crystal; space group; case; method; result; measured
barium cuprate (BaCuO2); P21/m; -; DFT (PBEsol); "lattice parameter a 3.925 angstrom; cell parameter along the b axis 4.008 angstrom; c-axis lattice parameter 8.412 angstrom; calculated density 6.010 g/cc; mean NN distance 2.054 angstrom; mean interatomic distance between barium and its 7 nearest neighbouring atoms 2.746 angstrom"; -
RhSi3Y3; P-1; rhodium-site platinum (Pt_Rh), 1 out of 4; DFT (r2SCAN); "lattice parameter a 4.231 angstrom; cell parameter along the b axis 5.687 angstrom; c-axis lattice parameter 12.88 angstrom; doped-site bond distance d_avg, averaged over the 4 nearest neighbours 2.532 angstrom; per-atom volume change ΔV/V_0 0.085 %"; -
Al2BiLaO6; R3; bismuth-site tin (Sn_Bi), 1 out of 4; DFT (r2SCAN); "lattice parameter a 5.364 angstrom; c-axis lattice parameter 13.16 angstrom; doped-site bond distance d_avg, averaged over the 6 nearest neighbours 2.311 angstrom; per-atom volume change ΔV/V_0 -0.216 %"; -
wurtzite gallium phosphide; -; gallium-site rhenium (Re_Ga), dopant: Re, 5.56%; DFT (r2SCAN); "lattice parameter a 3.839 angstrom; c-axis lattice parameter 6.336 angstrom; doped-site bond distance d_avg, averaged over the 4 nearest neighbours 2.301 angstrom; per-atom volume change ΔV/V_0 -0.035 %"; -
K2ZnSi2O6; C2221; -; hybrid DFT (HSE06); "lattice parameter a 6.381 angstrom; cell parameter along the b axis 9.593 angstrom; c-axis lattice parameter 10.45 angstrom"; a = 6.298, b = 9.554, c = 10.45 Å (293 K, diffraction, on the paper's own axes)
B11 AuTi; -; -; DFT (r2SCAN); "lattice parameter a 3.325 angstrom; c-axis lattice parameter 6.089 angstrom"; a = 3.335, c = 6.028 Å
Ce4N2Se3; C2/c; -; DFT (PBEsol); "lattice parameter a 12.79 angstrom; cell parameter along the b axis 9.886 angstrom; c-axis lattice parameter 6.305 angstrom; calculated density 6.878 g/cc; mean NN distance 2.501 angstrom; cell angle beta (conventional cell) 90.38 °"; -
Nd2Sn2O7; Fd-3m; -; DFT (PBEsol); lattice parameter a 10.55 angstrom; a = 10.578 Å (polycrystal, X-ray diffraction)
Al2LaMgPt4; R-3m; aluminum-site cadmium (Cd_Al), 1 out of 8; DFT (r2SCAN); "lattice parameter a 4.320 angstrom; c-axis lattice parameter 26.83 angstrom; doped-site bond distance d_avg, averaged over the 10 nearest neighbours 2.901 angstrom; per-atom volume change ΔV/V_0 1.107 %"; -
Ag4Zn; C2/m; Cu substituting for Zn, 1 in 7; DFT (r2SCAN); "lattice parameter a 4.868 angstrom; cell parameter along the b axis 14.59 angstrom; c-axis lattice parameter 2.903 angstrom; doped-site bond distance d_avg, averaged over the 12 nearest neighbours 2.817 angstrom; per-atom volume change ΔV/V_0 -0.335 %"; -
Al3As2GaP2; P-4m2; aluminum-site germanium (Ge_Al) (next to 4 As), 1 out of 12; DFT (r2SCAN); "lattice parameter a 3.946 angstrom; c-axis lattice parameter 11.16 angstrom; doped-site bond distance d_avg, averaged over the 4 nearest neighbours 2.517 angstrom; per-atom volume change ΔV/V_0 0.572 %"; -
Hg4STe3; R3m; mercury-site indium (In_Hg) (site 4 of 4), 1 out of 16; DFT (r2SCAN); "lattice parameter a 4.563 angstrom; c-axis lattice parameter 44.55 angstrom; doped-site bond distance d_avg, averaged over the 4 nearest neighbours 2.745 angstrom; per-atom volume change ΔV/V_0 0.976 %"; -
zircon-type hafnium silicate; -; hafnium-site cadmium (Cd_Hf), 1 out of 6; DFT (r2SCAN); "lattice parameter a 6.584 angstrom; c-axis lattice parameter 6.025 angstrom; doped-site bond distance d_avg, averaged over the 8 nearest neighbours 2.317 angstrom; per-atom volume change ΔV/V_0 1.874 %"; -
GaInSe2; Pmma; indium-site lead (Pb_In), 1 out of 8; r2SCAN+D3(BJ); "lattice parameter a 16.68 angstrom; cell parameter along the b axis 3.897 angstrom; c-axis lattice parameter 6.832 angstrom; doped-site bond distance d_avg, averaged over the 4 nearest neighbours 2.796 angstrom; per-atom volume change ΔV/V_0 1.234 %"; -
Hg5Te6Zn; P3m1; -; DFT (r2SCAN); "lattice parameter a 4.593 angstrom; c-axis lattice parameter 22.56 angstrom"; -
Pt2S2Se4Ti; P-3m1; -; r2SCAN+D3(BJ); "lattice parameter a 3.628 angstrom; c-axis lattice parameter 16.48 angstrom"; -
Ag2AuSn4; C2/m; -; DFT (r2SCAN); "lattice parameter a 13.24 angstrom; cell parameter along the b axis 4.442 angstrom; c-axis lattice parameter 5.832 angstrom; calculated density 8.971 g/cc; mean NN distance 2.827 angstrom; cell angle beta (conventional cell) 106.7 °"; -
Al2C4Ta5Zr; P-3m1; tantalum-site titanium (Ti_Ta) (site 3 of 3), 1 out of 20; DFT (r2SCAN); "lattice parameter a 3.126 angstrom; c-axis lattice parameter 19.17 angstrom; doped-site bond distance d_avg, averaged over the 6 nearest neighbours 2.213 angstrom; per-atom volume change ΔV/V_0 -0.232 %"; -
Cu3N; Pm-3m; Ge substituting for N, 1 in 8; DFT (r2SCAN); "lattice parameter a 3.788 angstrom; doped-site bond distance d_avg, averaged over the 6 nearest neighbours 2.485 angstrom; per-atom volume change ΔV/V_0 -0.125 %"; -
inverse perovskite InNTi3; -; titanium-site rhodium (Rh_Ti), 1 out of 24; DFT (r2SCAN); "lattice parameter a 4.181 angstrom; doped-site bond distance d_avg, averaged over the 2 nearest neighbours 2.110 angstrom; per-atom volume change ΔV/V_0 -0.029 %"; -
tetra-auricupride (AuCu); -; gold-site cadmium (Cd_Au), 1 out of 16; DFT (r2SCAN); "lattice parameter a 2.900 angstrom; c-axis lattice parameter 3.468 angstrom; doped-site bond distance d_avg, averaged over the 12 nearest neighbours 2.776 angstrom; per-atom volume change ΔV/V_0 0.409 %"; -
MgZnSSe; Pm; -; DFT (r2SCAN); "lattice parameter a 6.945 angstrom; cell parameter along the b axis 4.001 angstrom; c-axis lattice parameter 13.07 angstrom; cell angle beta (conventional cell) 90.31 °"; -
GaInN4Sc2; R3m; -; DFT (r2SCAN); "lattice parameter a 3.174 angstrom; c-axis lattice parameter 30.78 angstrom"; -
BaLaNO; R3m; lanthanum-site strontium (Sr_La), 1 out of 7; DFT (PBEsol); "lattice parameter a 3.774 angstrom; c-axis lattice parameter 18.79 angstrom; doped-site bond distance d_avg, averaged over the 6 nearest neighbours 2.691 angstrom; per-atom volume change ΔV/V_0 -0.337 %"; -
Be2PN3; Cmc21; Sn substituting for P, 1 in 6; DFT (r2SCAN); "lattice parameter a 8.525 angstrom; cell parameter along the b axis 4.937 angstrom; c-axis lattice parameter 4.652 angstrom; doped-site bond distance d_avg, averaged over the 4 nearest neighbours 1.980 angstrom; per-atom volume change ΔV/V_0 4.445 %"; -
RuSn2; I4/mcm; -; DFT (r2SCAN); "lattice parameter a 6.386 angstrom; c-axis lattice parameter 5.777 angstrom"; a = 6.389, c = 5.693 Å (diffraction)
Ca2Au3Zn4Sn; C222; Ni substituting for Au (8-fold site), 1 in 9; DFT (r2SCAN); "lattice parameter a 5.949 angstrom; cell parameter along the b axis 5.961 angstrom; c-axis lattice parameter 11.33 angstrom; doped-site bond distance d_avg, averaged over the 8 nearest neighbours 2.695 angstrom; per-atom volume change ΔV/V_0 -1.895 %"; -
BaPdZn2; R3m; -; DFT (r2SCAN); "lattice parameter a 4.457 angstrom; c-axis lattice parameter 16.95 angstrom"; -
VMoC; P3m1; Re substituting for Mo, 16.7% Re; DFT (r2SCAN); "lattice parameter a 2.967 angstrom; c-axis lattice parameter 4.542 angstrom; doped-site bond distance d_avg, averaged over the 3 nearest neighbours 2.090 angstrom; per-atom volume change ΔV/V_0 -0.666 %"; -
moncheite (platinum ditelluride); -; tellurium-site tin (Sn_Te), dopant: Sn, 5.56%; DFT (r2SCAN); "lattice parameter a 4.052 angstrom; c-axis lattice parameter 5.396 angstrom; doped-site bond distance d_avg, averaged over the 3 nearest neighbours 2.747 angstrom; per-atom volume change ΔV/V_0 -1.854 %"; -
Al2B5N7; C2; Sn substituting for Al, 1 in 6; DFT (r2SCAN); "lattice parameter a 8.705 angstrom; cell parameter along the b axis 3.878 angstrom; c-axis lattice parameter 6.068 angstrom; doped-site bond distance d_avg, averaged over the 4 nearest neighbours 1.967 angstrom; per-atom volume change ΔV/V_0 2.566 %"; -
AlAs4Ga3; P21; -; DFT (r2SCAN); "lattice parameter a 6.963 angstrom; cell parameter along the b axis 6.962 angstrom; c-axis lattice parameter 6.965 angstrom"; -